Compound	Space group	System	Method	Remark	Result	experiment
MnP-type NiSi	-	-	DFT-PBEsol	-	volume 11.8 Å³/atom	volume = 12.15 Å³/atom (diffraction)
Mn₂AsCl	P4mm	+2.4% equibiaxial strain in (001)	DFT (LDA)	-	magnetic moment 0.00 μB/atom	-
rutile TaO2	P42/mnm	at 6 GPa	DFT-PBEsol	-	lattice constant a 4.921 Å; lattice constant c 2.829 Å; density 10.32 g/cm³; mean distance to the nearest neighbour 1.991 Å; shortest distance from Ta to another atom 1.991 Å	TaO2 (tetragonal, P42/mnm) at ambient pressure: a = 4.709, c = 3.065 Å, density = 10 g/cm³ (298 K)
ErCoMnSi2	I-4m2	-	DFT-PBEsol	not the ground state	formation energy -0.69 eV/atom	-
CaCo₂B₂O₇	R3c	-	PBE+U	-	largest spin moment on one atom 3.040 μB	-
half-Heusler TiNiSn	-	-	DFT (LDA)	-	formation energy -0.57 eV/atom	-
AuSbPI	P3m1	-	PBE+D3(BJ)	-	formation energy 0.10 eV/atom	-
β-CuCl	-	+1% equibiaxial strain in (0001)	DFT-PBE	-	volume 20.3 Å³/atom	unstrained CuCl (P63mc): volume = 21.25 Å³/atom (diffraction)
Mg₃ZnO₄	P4/mmm	-3.6% [001] uniaxial strain	rigid-ion Morse (force field)	-	volume 9.3 Å³/atom	-
ZrSi₇C₈	P3m1	-	DFT (LDA)	doubtful	electron effective mass 0.95 m_e	-
Co₃NiCu₃Ag	P6̄m2	-	DFT-PBE	-	magnetic moment 0.66 μB/atom	-
W2Mo3N5	P-6m2	+1.6% biaxial strain in the (0001) plane, other dimensions held	DFT-PBEsol	-	mean in-plane stress, positive in tension 12.53 GPa	-
AuCu7O4	P2/m	-	MACE-MPA-0+D3(BJ) (machine-learned potential)	doubtful: it relaxed to a cell whose proportions differ from the given one's by over 8%	lowest optical phonon at the zone centre (negative if imaginary) 43.51 cm⁻¹	-
TiSiN₂O	Cc	+1.2% equibiaxial strain in (001)	DFT-PBEsol	-	calculated band gap 2.44 eV	-
Na₂CoNiO₃	C2/c	-	PBE+U	-	magnetic moment 0.00 μB/atom	-
In₂GaP₂Bi	P3m1	-1% equibiaxial strain in (0001)	DFT-r2SCAN	-	density of states within about 0.2 eV of the Fermi level 0.022 states/eV per atom	-
TiSiO₄	F4̄3m	constrained to the ZrSiO₄ lattice	GW (G0W0@LDA)	-	calculated band gap 6.16 eV	-
SbB5N6	P-6m2	-	rVV10	-	density 2.937 g/cm³; mean distance to the nearest neighbour 1.645 Å; lattice constant a 2.848 Å; lattice constant c 20.91 Å; mean distance from the Sb site to its 3 nearest neighbours 1.645 Å	-
AlN	P6₃/mmc	-	HSE06@PBE	-	calculated band gap 2.92 eV	AlN (P63mc): band gap = 6.0 eV (direct)
Ba₂HfPbO₆	P4/mmm	-	DFT-PBEsol	-	electron effective mass 0.20 m_e	-
KNaPt4Se3S3	Cm	+0.8% biaxial strain in the (001) plane	DFT-PBE	-	calculated smallest direct gap 0.960 eV	-
Ba₂CrSi₃	Pnma	-	DFT-PBE	-	magnetic moment 0.00 μB/atom	-
PtSn₄	Ccce	-	DFT-r2SCAN	doubtful: it includes the strain energy of another functional's geometry	formation energy -0.23 eV/atom	-
ZrTaPtZn	P4mm	-	DFT-PBEsol	-	volume 17.0 Å³/atom	-
Pd2GeSi	P21/m	+4.5% shear strain between [001] and [100]	rSCAN	-	density of states within about 0.2 eV of the Fermi level 0.281 states/eV per atom	-
Ga₇P₆As	Imm2	+2% [100] uniaxial strain	DFT-PBE	-	hole mass (harmonic mean over directions) 0.174 m_e; energy relative to the unstrained cell 3.139 meV/atom; uniaxial stress, positive in tension 2.424 GPa	-
NaLaZr2O6	P4/mmm	at 8 GPa	DFT-PBE	-	volume 13.5 Å³/atom	-
PbF₂	P2₁2₁2₁	-	DFT-PBEsol	-	lattice constant a 5.115 Å; lattice constant b 5.170 Å; lattice constant c 8.036 Å; density 7.663 g/cm³; mean distance to the nearest neighbour 2.311 Å; shortest distance from Pb to its first shell of neighbours 2.310 Å	PbF2 (phase not stated): density = 8.44 g/cm³ (298 K)
V2NbMo2C5	I4/mmm	-	DFT-PBE	-	formation energy -0.26 eV/atom	-
Mn₃RhN	Pm3̄m	-	PET-OMat-S (machine-learned potential)	-	formation energy -0.30 eV/atom	-
BiCu₃S₃	R3̄	+0.8% equibiaxial strain in (0001)	DFT-PBEsol	-	volume 18.2 Å³/atom	unstrained BiCu3S3 (P212121): volume = 19.26 Å³/atom (diffraction)
SrZrO3	Pm-3m	on the lattice of SrTiO3	DFT-PBEsol	-	lowest optical phonon at the zone centre (negative if imaginary) -192.1 cm⁻¹; mean electronic relative permittivity 4.640; long-wavelength refractive index (mean over directions) 2.154; birefringence (extraordinary less ordinary index) 0.000	-